Computed values

hexagonal Mo₃S₄Te₄W (space group P6̄m2), +1.5% shear strain between [11-20] and [1-100] / SevenNet-0+D3(BJ) (machine-learned potential) / energy relative to the unstrained cell 0.415 meV/atom / shear stress 0.435 GPa
cubic AlSc₃ (space group Pm3̄m) / SCAN / volume 21.7 Å³/atom
CdIn4P4S (space group R3m), +2% biaxial strain in the (0001) plane, other dimensions held / PBEsol+D3 / hole mass (harmonic mean over directions) 0.119 m_e
AgTaO3 (space group C2/m) / DFT (PBEsol) / volume 13.0 Å³/atom [lab value: AgTaO3 (R3c): volume 12.10 Å³/atom (diffraction)]